DFT results

Compound  Symmetry  Case  Method  Remark  Result  experiment
CuBr-IV  P4/nmm, #129  (001)-plane biaxial strain: +2.25%  PBE+D3(BJ)  doubtful: the cell may not be fully relaxed  theoretical minimum direct band gap 0.830 eV  unstrained CuBr (F-43m): band gap = 3.08 eV (direct)
orthorhombic Ni₂Ge  Pnma, #62  -  WC  doubtful: it includes the strain energy of another functional's geometry  ΔH_f -0.34 eV atom⁻¹  formation enthalpy = -111 kJ/mol
Ga3PNSb  Imm2  -  PET-OMat-S (machine-learned potential)  -  ΔH_f -0.05 eV atom⁻¹  -
TaNbW5Mo  R3m  +1.6% biaxial strain in the (0001) plane  r2SCAN+rVV10  -  density of states within about 0.2 eV of the Fermi energy 0.380 states/eV per atom  -
cubic ZnTe  F4̄3m, #216  under uniaxial strain of -4.5% in the [110] direction  GGA-PBEsol  -  strain energy 12.73 meV per atom; applied uniaxial stress (σ > 0 for tension) -3.247 GPa  -
orthorhombic Ga₆P₅As  Pmm2, #25  (100)-plane biaxial strain: +0.8%  GGA-PBE  -  strain energy 1.196 meV per atom; mean in-plane stress σ_∥ (positive = tensile) 1.274 GPa  -
rhombohedral B₂CS  R3m, #160  (112̄0)-plane biaxial strain: +2.4%  PBE0@PBE  -  theoretical band-gap energy 2.47 eV  -
trigonal Cs₂MnCoI₆  P3̄m1, #164  -  PET-OMat-S (machine-learned potential)  -  shear modulus (VRH average) 3.11 GPa; modulus of elasticity (Hill average) 8.39 GPa; C11 15.79 GPa; C12 6.90 GPa; C13 2.91 GPa; C33 26.44 GPa  -
Hf₃S₄Se₂  -  sheet, strained -1.5% along both in-plane axes  HSE06@PBE  -  electron affinity χ 4.70 eV  -
orthorhombic Cu₂NiSn  Amm2, #38  -  PET-OMAD-S (machine-learned potential)  -  cell volume per atom 13.3 Å^3/atom  Cu2NiSn (Fm-3m): volume = 13.26 Å³/atom (diffraction)
rhombohedral CaCr₄O₈  R3̄m, #166  with the lattice vectors of CaV₄O₈  GGA-PBEsol  -  net spin moment 0.77 μB per atom  -
SnPbSeTe  -  sheet  PET-OMAD-S (machine-learned potential)  doubtful  mean 2D Young's modulus 38.70 N/m  -
BiInH6  P4/mmm  P4/mmm order with 33% unlike pairs  GGA-PBE  doubtful  density of states within about 0.4 eV of the Fermi energy 0.106 states/eV per atom  -
tetragonal Na₂TaNbO₆  P4/mmm, #123  uniaxial strain ∥ [110]: +3.6%, transverse dimensions constant  LDA  doubtful  strain energy 16.47 meV per atom  -
trigonal W₃O  P3̄1c, #163  -  GGA-PBE  -  density of states within about 0.4 eV of the Fermi energy 0.695 states/eV per atom  -
monoclinic HfO₂  -  -  PET-MAD-S 1.6 (machine-learned potential)  -  ΔE (vs. Pca21 phase) -21.95 meV per atom  -
cubic SnHfO₃  Pm3̄m, #221  -  LAK  -  electron band mass 0.28 m₀  -
hexagonal Ru₂Co₃Cu₅  P6̄m2, #187  (101̄0)-plane biaxial strain: +1%  GGA-PBE  -  theoretical band-gap energy 0.00 eV  -
AlP  P-6m2  -  SevenNet-l3i5 (machine-learned potential)  -  θ_D from the mean sound velocity 451.2 K  AlP (F-43m): Debye temperature = 687 K (300 K)
AuSn8Sb  C222  -  vdW-DF-cx  -  density of states within about 0.2 eV of the Fermi energy 0.466 states/eV per atom  -
rhombohedral GeSi₉  R3m, #160  -  GGA-PBE  -  ΔH_f 0.01 eV atom⁻¹  -
orthorhombic WRe₃O₁₂  Pmm2, #25  -  rVV10  -  cell volume per atom 12.6 Å^3/atom  -
monoclinic MgZn₄O₅  C2/m, #12  -  HSE06@PBE  -  theoretical minimum direct band gap 3.629 eV  Zn0.8Mg0.2O (alloy, Fm-3m): smallest direct gap = 4.73 eV (film, abstract says band gap)
cubic MgPt₂  Fd3̄m, #227  with the lattice vectors of NaPt₂  GGA-PBE  -  lowest zone-centre optic mode frequency (negative when imaginary) -37.07 cm⁻¹  -
YCrO3  R-3c  -  GGA-PBE  -  net spin moment 0.00 μB per atom  -
TiO2  P3121  -  GGA-PBEsol  -  cell volume per atom 19.6 Å^3/atom  TiO2 (P42/mnm): volume = 10.39 Å³/atom (300 K, diffraction)
monoclinic PdPtSi₂  P2₁/m, #11  uniaxial strain ∥ [010]: -1.5%, transverse dimensions constant  PET-OMat-S (machine-learned potential)  -  strain energy 2.311 meV per atom; applied uniaxial stress (σ > 0 for tension) -3.261 GPa  -
wurtzite InSb  -  -  r²SCAN  -  bulk modulus B_0 43 GPa  InSb (zincblende, F-43m): bulk modulus = 46 GPa
monoclinic Sn₃Si₄Ge₇  Cm, #8  -  GGA-PBE  -  theoretical band-gap energy 0.00 eV  -
cubic LaAlO₃  Pm3̄m, #221  -  LDA  -  cell volume per atom 10.5 Å^3/atom  volume = 11.08 Å³/atom (diffraction)
tetragonal CdSnS₂  P4mm, #99  -  rev-vdW-DF2  without LO-TO splitting  highest-frequency Γ mode without LO–TO splitting 283 cm⁻¹  -
monoclinic HfSi₂O₆  C2, #5  -  HSE06@PBE  -  theoretical minimum direct band gap 7.109 eV  -